At the DFT code (PBEsol) level, SiC: 4H-SiC with 2 O and 1 H added, structure ed90e3 shows an energy relative to the initial configuration of -1.71 eV.
At the VASP (PBEsol) level, AlP–InP alloy (20% InP) doped with Mg to 10^17 cm⁻³, grown at 850 °C, anion share 1 and a hydrogen partial pressure of 10^−1 bar, with a post-growth anneal at 550 °C shows a log10 of the hole concentration in cm⁻³ of 16.68, an E_A − E_V of 0.0717 eV, a base-10 logarithm of the compensating charge per cubic centimeter of 16.68 and a solute supersaturation Δμ of -0.0248 eV.
At the PBE0 level, γ-CuI (F-43m) shows a calculated lowest direct bandgap of 3.27 eV and a density ρ of 5.60 g/cm^3. In experiments on it, the band gap is 3.0 eV (approximate) and the density is 5.68 g/cm³ (marshite, γ, sphalerite type).
According to r2SCAN+rVV10, GdIBr2 (C2/m) has an exfoliation energy normalised by in-plane area of 10.1 meV/Å^2.
According to DFT-r2SCAN, HfO2: monoclinic HfO2 with 2 Al added, and 2 Hf and 1 O removed, structure 68575a has an energy relative to the initial configuration of -0.83 eV.
At the HSE06 defect energies with mass action level, niobium-doped MoS2 with a dopant concentration of 10^19.78 cm⁻³, grown at 400 °C and anion share 0.3 (remark: in holes, at the solubility limit) shows a doping limit in cm⁻³ (log10) of 18.34.
At the DFT-HSE06 level, Cs2PdBr4 (I4/mmm) shows a calculated lowest direct bandgap of 2.86 eV.
According to DFT-r2SCAN, a (101)-oriented Li2Ca2Ta3O10 surface (I4/mmm) has a surface energy per unit area of 1.10 J m-2.
According to DFT-r2SCAN, Y2Ru2Al (P4/mbm) has a formation enthalpy of -0.46 eV per atom.
At the DFT-r2SCAN level, Sr2La3H13 (C2) shows a calculated energy band gap of 2.28 eV.
At the DFT-r2SCAN level, a (110)-oriented ScAl2N3 surface (Cmc2_1) shows an ionization potential of 4.55 eV.
According to DFT-r2SCAN, CuZnS2 (I-42d) has a density ρ of 4.36 g/cm^3, a decomposition energy (negative if stable) of 66 meV/atom, an atomisation energy per atom of 3.39 eV per atom and a N(E_F) of 0.75 per eV per atom.
According to DFT-r2SCAN, Li3N (P6/mmm) has an atomic volume of 10.9 A^3/atom. Experiment gives it a volume of 11.36 Å³/atom (diffraction).
According to DFT-r2SCAN, GaN: GaN with 1 F, 1 O and 2 H added, and 1 Ga and 1 N removed, in charge state −1, structure c59cad has an energy relative to the initial configuration of -7.11 eV.
According to r2SCAN+rVV10, LaYS3 (Pnma) has a calculated energy band gap of 2.64 eV. Measurements on LaYS3 (P21/m) find a band gap of 2.0 eV (at an unstated temperature).
According to our DFT code (PBE), NiSi2 on Si, type A, 3/3 B in plane 0, doped to 3 × 10²⁰ cm⁻³ has an interface separation work (W_sep) of 2.50 J m-2, a depth at which the Fermi level lies in the slab's own bands of 0.00 eV, a log10 of the n-type specific contact resistivity of -8.77 Ω cm² and a log10 of ρ_c for the p-type contact of -9.13 Ω cm².